Calculated properties

Compound & Symmetry & Case & Functional & Remark & Result & observed \\
\hline
Rh2NpGe2 & No. 139 & +4.5% uniaxial strain along [001] & PBEsol & - & electronic DOS in a window of about ±0.2 eV centered on the Fermi energy 1.721 states/eV per atom; near-E_F spin polarization 72.30 %; maximum spin magnetic moment on a single atom 3.663 μ_B; strain energy 17.39 meV atom⁻¹; longitudinal stress in uniaxial tension (+) or compression (−) 7.048 GPa & - \\
Rb3SbSeTe3 & R3m & - & LDA & - & electron effective mass m* 0.43 m₀ & - \\
Cu8Zr & No. 139 & - & r2SCAN & - & crystal density 8.628 g/cm³; average nearest-neighbor distance 2.517 Å; length of lattice vector a 7.872 Å; c 3.725 Å; avg. NN distance at the Cu site (12 neighbors) 2.620 Å & - \\
delafossite CuInO2 & R-3m & +3% shear strain between [1-100] and [11-20] & r²SCAN+D3(BJ)+SOC & - & electron effective mass m* 0.51 m₀ & - \\
Rh5Ni & Cmmm & on the lattice of Rh5Pt & PBEsol+DMFT & - & maximum dynamically screened moment of a d shell in the paramagnetic state 0.284 μ_B; largest instantaneous d-shell magnetic moment 1.330 μ_B; mass enhancement factor 1.422 & - \\
Al3CoRu2 & No. 123 & - & PBEsol & - & mean atomic volume 12.6 Å^3/atom & - \\
Mg4RbPAs2 & No. 123 & - & HSE06 & - & mean atomic volume 25.4 Å^3/atom & - \\
CaCu3Si2 & P6/mmm & - & SevenNet-l3i5 (machine-learned potential) & - & enthalpy of formation -0.27 eV atom⁻¹ & - \\
W2HfTa & No. 225 & - & PBEsol & without LO-TO splitting & highest-frequency Γ mode without LO–TO splitting 181 cm⁻¹ & - \\
Ti5Ru3 & P4/mmm & - & rev-vdW-DF2 & - & electronic DOS in a window of about ±0.2 eV centered on the Fermi energy 0.708 states/eV per atom & - \\
Ga10Cu3FeBa2 & No. 8 & at 2.5 GPa & LDA & - & electronic DOS in a window of about ±0.4 eV centered on the Fermi energy 0.385 states/eV per atom & - \\
CdSnS2 & No. 164 & on the lattice of SnHgS2 & PBEsol & - & K_0 19 GPa & - \\
Ca2TaSnO6 & R3 & - & MACE-MPA-0 (machine-learned potential) & - & enthalpy of formation -2.74 eV atom⁻¹ & - \\
Ir2Au3PtFe2 & No. 47 & +1.6% biaxial strain in the (010) plane & v2-sregTM & - & calculated VBM–CBM gap 0.00 eV & - \\
TlKI2 & No. 166 & at 2 GPa & HSE06 & - & calculated direct gap E_g,dir 3.677 eV; hole effective mass m_h* harmonically averaged over directions 0.784 m₀ & - \\
ilmenite-type MgGeO3 & No. 148 & -0.5% uniaxial strain along [1-100] & AM05 & - & calculated direct gap E_g,dir 4.224 eV & unstrained MgGeO3 (Pbca): optical gap 5.68 eV (polycrystal, 295 K, diffuse reflectance) \\